Simulation summary

Task: estimate the r²SCAN result for Cu1 Ir16 O48 Sr7 [#5].
Answer: largest local moment 0.73 μB and J_s 0.01 T

Task: estimate the HSE result for CuMn15Se15Br [Cm].
Answer: largest local moment 4.40 μB, J_s 0.07 T and energy advantage of parallel spin alignment over the best alternative arrangement -82 meV per magnetic atom

Task: estimate the r²SCAN result for Co1 Hf2 Ni4 Sc2 Sn5 Zr1 [#5] (remark: the magnetic order is undecided).
Answer: largest local moment 1.61 μB, J_s 0.08 T, magnitude of the spin polarization at the Fermi level 11 % and energy advantage of parallel spin alignment over the best alternative arrangement -1 meV per magnetic atom

Task: estimate the r²SCAN result for Be1 Si1 Sr2 [#160].
Answer: largest local moment 0.05 μB, J_s 0.01 T, magnitude of the spin polarization at the Fermi level 28 % and energy advantage of parallel spin alignment over the best alternative arrangement 7 meV per magnetic atom

Q: What does r²SCAN give for Ba4Ir9O27 [P-3m1] (remark: the magnetic order is undecided)?
A: The largest local moment is 0.41 μB, the J_s is 0.02 T, the magnitude of the spin polarization at the Fermi level is 74 % and the energy advantage of parallel spin alignment over the best alternative arrangement is -7 meV per magnetic atom.

Q: What does r²SCAN give for Al1 Fe1 W9 [#65]?
A: The largest local moment is 2.49 μB, the J_s is 0.00 T, the magnitude of the spin polarization at the Fermi level is 0.00 % and the energy advantage of parallel spin alignment over the best alternative arrangement is -87 meV per magnetic atom.

In the lab, Mn3 O8 V2 (Cmce) shows an ordered moment of 4 μB (for Mn, 3.04 K, neutron powder diffraction).
Q: What does HSE give for Mn3 O8 V2 [#212]?
A: The largest local moment is 4.16 μB, the J_s is 0.00 T and the energy advantage of parallel spin alignment over the best alternative arrangement is -22 meV per magnetic atom.

Experiment gives Co2 Si1 Ti1 (phase not stated) a saturation moment per atom of 0.49 μB (at 4.2 or 5 K).
Q: What does r²SCAN give for Co2 Si1 Ti1 [#194]?
A: The largest local moment is 1.03 μB, the J_s is 0.00 T, the magnitude of the spin polarization at the Fermi level is 0.00 % and the energy advantage of parallel spin alignment over the best alternative arrangement is -14 meV per magnetic atom.

Q: What does r²SCAN give for YbNi4In [F-43m] (remark: the magnetic order is undecided)?
A: The largest local moment is 0.21 μB, the J_s is 0.11 T, the magnitude of the spin polarization at the Fermi level is 40 % and the energy advantage of parallel spin alignment over the best alternative arrangement is 2 meV per magnetic atom.

Q: What does r²SCAN give for Ir1 K3 O5 [#71] (remark: the magnetic order is undecided)?
A: The largest local moment is 0.65 μB, the J_s is 0.16 T and the energy advantage of parallel spin alignment over the best alternative arrangement is 0.0 meV per magnetic atom.

Task: estimate the r²SCAN result for YSc2O4 [Pnma].
Answer: largest local moment 0.21 μB, J_s 0.00 T and energy advantage of parallel spin alignment over the best alternative arrangement -25 meV per magnetic atom

Task: estimate the r²SCAN result for Hg1 In31 O48 [#2] (remark: the magnetic order is undecided).
Answer: largest local moment 0.22 μB, J_s 0.01 T and energy advantage of parallel spin alignment over the best alternative arrangement 0.0 meV per magnetic atom